## LiPbBr3 [Pm-3m]
r2SCAN results
hole eff. mass (directional harmonic avg.): 0.165 m_0

## SnI4 [#13]
LDA results
computed bandgap: 0.16 eV
lab value: SnI4 (Pa-3): optical gap = 2.6 eV (film, UV-vis absorption)

## ordered Zr0.5Ti0.5N [#12]
r2SCAN results
remark: doubtful: it includes the strain energy of another functional's geometry
E_form: -1.93 eV atom⁻¹

## ordered Sr0.5Ca0.5ZrO3 [#123]
PW91 results
remark: doubtful
hole eff. mass (directional harmonic avg.): 1.272 m_0

## K2PdF4 [#123]
PET-MAD-S 1.6 (machine-learned potential) results
elastic stiffness c44: 11.84 GPa
Poisson's ratio from the Hill-averaged bulk and shear moduli: 0.274
longitudinal wave speed c_L in a polycrystal: 3.559 km/s
transverse wave speed c_T in a polycrystalline solid: 1.986 km/s
Debye temperature derived from elastic moduli: 250.8 K

## LaSb2FeO6 [R3]
PBEsol results
total magnetic moment per atom: 0.50 μB/atom

## HgHfCO [P3m1]
PBEsol results
lowest zone-center optical phonon frequency (negative if imaginary): -36.42 1/cm

## Li2CuCl3 [P-3m1]
LDA results
computed direct band gap: 2.412 eV

## L12 Pt3Ga
SevenNet-l3i5 (machine-learned potential) results
volume per atom: 15.4 Å3/atom
lab value: Pt3Ga (P4/mbm): volume = 14.76 Å³/atom (diffraction)

## Na2PtH6 [#225], +3% biaxial (001) strain at constant perpendicular cell length
GW (G0W0 from PBE) results
computed direct band gap: 6.616 eV

## GeSi2O6 [#21], +0.8% [001] uniaxial strain
PBEsol results
computed direct band gap: 4.431 eV

## Ta2NbC3 [#143]
PBE results
N(E) within ~0.4 eV of E_F: 0.515 states/eV per atom

## ordered Ga0.8In0.2As [#160]
PBE+D3(BJ) results
E_form: -0.29 eV atom⁻¹

## Na2Al2SiAs [#99]
PET-OMat-S (machine-learned potential) results
lowest zone-center optical phonon frequency (negative if imaginary): 103.8 1/cm

## GaAlN2 [P3m1], +0.75% biaxial strain in the (11-20) plane
HSE06@PBE results
computed direct band gap: 3.836 eV

## Pt4Ni2CuAgAl8 [#44], ε_biax = +2% in the (001) plane
PBE results
a-axis lattice constant: 6.177 Å
unit-cell parameter b: 6.264 Å
c: 11.82 Å
mass density: 9.331 g cm⁻³
average nearest-neighbor distance: 2.595 Å
shortest Al nearest-neighbour distance: 2.561 Å